Ni2ScAsO6 [R3], neutral Ni vacancy (site 1 of 2), simulation box of 40 atoms by PBEsol+SOC → total spin magnetic moment of the cell 3.958 μ_B, maximum atom-resolved spin moment 1.422 μ_B, maximum absolute m_orb over all atomic sites 0.120 μ_B
GaAgP2Se6 [P-31c], Cd substituting for Ga, 1 in every 4 substituted by TASK → total spin magnetic moment of the cell 0.959 μ_B, maximum atom-resolved spin moment 0.154 μ_B
BiMgRbCl6 [P312], neutral interstitial Li, simulation box of 27 atoms by EV93 → total spin magnetic moment of the cell 1 μ_B, maximum atom-resolved spin moment 0.474 μ_B
W3VS5Se3 [P3m1], neutral Se vacancy (site 1 of 3), 36-atom cell by HSE06+D3(BJ) → total spin magnetic moment of the cell 1 μ_B, maximum atom-resolved spin moment 0.306 μ_B
L10 FePt [P4/mmm] by r2SCAN meta-GGA → total spin magnetic moment of the cell 56.67 μ_B, maximum atom-resolved spin moment 3.281 μ_B [experiment: ordered moment 2.8 μB (for Fe, by neutron diffraction, on a bulk sample)]
InAl2PAs2 [P3m1], neutral Al vacancy (site 3 of 4), 48-atom cell by r2SCAN meta-GGA (remark: doubtful: the moment doesn't fit the electron count, so bands are partly filled on this k-mesh) → total spin magnetic moment of the cell 2.111 μ_B, maximum atom-resolved spin moment 0.328 μ_B
Ba2CaF6 [Immm], Cs substituting for Ba, 1 in 8 by r2SCAN meta-GGA → total spin magnetic moment of the cell 1 μ_B, maximum atom-resolved spin moment 0.152 μ_B
monoclinic TaBiBa2O6, Nb substituting for Bi, 1 in every 4 substituted by r2SCAN meta-GGA → total spin magnetic moment of the cell 2 μ_B
rock-salt SrO [Fm-3m], In substituting for Sr, 1 in 16 by AM05 (remark: doubtful) → total spin magnetic moment of the cell 0.410 μ_B, maximum atom-resolved spin moment 0.129 μ_B
palladium selenite (PdSeO3), neutral Pd vacancy in a sheet, simulation box of 40 atoms by DFT (PBEsol) → total spin magnetic moment of the cell 0.000 μ_B, maximum atom-resolved spin moment 0.000 μ_B
strontium orthostannate (Sr2SnO4) [P42/ncm], Mn substituting for Sn, 1 in every 4 substituted by r2SCAN meta-GGA (remark: doubtful) → total spin magnetic moment of the cell 3 μ_B, maximum atom-resolved spin moment 2.641 μ_B
In3AlAs2Sb2 [P1], neutral In vacancy (site 1 of 3), 32-atom cell by mBEEF (remark: doubtful) → total spin magnetic moment of the cell 0.486 μ_B, maximum atom-resolved spin moment 0.076 μ_B
GaIn5P5As [Pmm2], neutral P vacancy (site 4 of 5), simulation box of 24 atoms by WC (remark: doubtful: the moment doesn't fit the electron count, so bands are partly filled on this k-mesh) → total spin magnetic moment of the cell 0.679 μ_B, maximum atom-resolved spin moment 0.128 μ_B
ZrMg2O4 [I41/amd], Na substituting for Mg, 1 in every 8 substituted by DFT-LDA → total spin magnetic moment of the cell 0.971 μ_B, maximum atom-resolved spin moment 0.135 μ_B
Ba2V3O9 [P21], Cl substituting for O (site 9 of 9), 1 in 18 by r2SCAN meta-GGA → total spin magnetic moment of the cell 3 μ_B, maximum atom-resolved spin moment 1.455 μ_B
Ti3Cu2O8 [C2/m], neutral Ti vacancy (site 2 of 2), simulation box of 26 atoms by r²SCAN+D3(BJ) (remark: not the ground state) → total spin magnetic moment of the cell 4 μ_B, maximum atom-resolved spin moment 0.924 μ_B
Mo3Ni2O8 [P63mc], Ga substituting for Ni (4-fold site), 1 in every 4 substituted by r2SCAN meta-GGA (remark: doubtful: the moment doesn't fit the electron count, so bands are partly filled on this k-mesh) → total spin magnetic moment of the cell 6.53 μ_B, maximum atom-resolved spin moment 1.667 μ_B
15R-SiC [R3m], Cr substituting for Si (site 5 of 5), 1 in 35 by PBEsol+SOC → total spin magnetic moment of the cell 2.018 μ_B, maximum atom-resolved spin moment 1.912 μ_B, maximum absolute m_orb over all atomic sites 0.024 μ_B
TiPb3O5 [P21], Ag substituting for Pb (site 2 of 3), 16.7% Ag substitution by vdW-DF-cx+U (remark: doubtful: the moment doesn't fit the electron count, so bands are partly filled on this k-mesh) → total spin magnetic moment of the cell 0.876 μ_B, maximum atom-resolved spin moment 0.341 μ_B
TlNaCs2F6 [Fm-3m], O substituting for F, 16.7% O substitution by r2SCAN meta-GGA → total spin magnetic moment of the cell 1 μ_B, maximum atom-resolved spin moment 0.938 μ_B
RaSr3S4 [Cmmm], neutral Sr vacancy (site 1 of 2), 32-atom cell by r2SCAN meta-GGA → total spin magnetic moment of the cell 2 μ_B, maximum atom-resolved spin moment 0.327 μ_B
MnI4 [P-1], neutral Mn interstitial, simulation box of 30 atoms by HSE06 hybrid DFT → total spin magnetic moment of the cell 25 μ_B, maximum atom-resolved spin moment 4.389 μ_B
Bi2CsBr7 [P-1], Pb substituting for Bi (site 2 of 2), 1 in every 8 substituted by r2SCAN meta-GGA → total spin magnetic moment of the cell 1 μ_B, maximum atom-resolved spin moment 0.177 μ_B
MgCdZn2O4 [I-4], neutral Zn vacancy (site 1 of 2), 32-atom cell by MS0 → total spin magnetic moment of the cell 2 μ_B, maximum atom-resolved spin moment 0.413 μ_B
HgCuF5 [P-1], Br substituting for F (next to 2 Cu), 1 in every 20 substituted by r2SCAN meta-GGA → total spin magnetic moment of the cell 0.000 μ_B, maximum atom-resolved spin moment 1.077 μ_B
SnK2Se3 [P-1], neutral K vacancy (6-fold site), simulation box of 36 atoms by DFT-LDA → total spin magnetic moment of the cell 1 μ_B, maximum atom-resolved spin moment 0.405 μ_B
ZrGeO4 [I41/a], W substituting for Zr, 1 in 4 by SOGGA (remark: doubtful: the run may have ended in a false, metastable or unconverged electronic or spin state) → total spin magnetic moment of the cell 1.999 μ_B, maximum atom-resolved spin moment 1.450 μ_B
Ba3InSe4Cl [I4/mcm], neutral Ba vacancy (9-fold site), 36-atom cell by DD-PBE0 (remark: doubtful) → total spin magnetic moment of the cell 2 μ_B
zinc hexafluorotitanate (ZnTiF6) [P-31c], neutral Ti vacancy, simulation box of 48 atoms by DFT (PBEsol) → total spin magnetic moment of the cell 4 μ_B, maximum atom-resolved spin moment 0.880 μ_B
Al3Np [Pm-3m], La substituting for Np, 1 in every 8 substituted by optPBE-vdW (remark: doubtful: the moment doesn't fit the electron count, so bands are partly filled on this k-mesh) → total spin magnetic moment of the cell 4.3 μ_B, maximum atom-resolved spin moment 3.828 μ_B
ZrCuBr6 [C2], neutral interstitial H, simulation box of 32 atoms by rVV10 → total spin magnetic moment of the cell 3 μ_B, maximum atom-resolved spin moment 0.395 μ_B
Al4GaP4As [I-4], neutral Ga vacancy, simulation box of 40 atoms by WC → total spin magnetic moment of the cell 3 μ_B, maximum atom-resolved spin moment 0.206 μ_B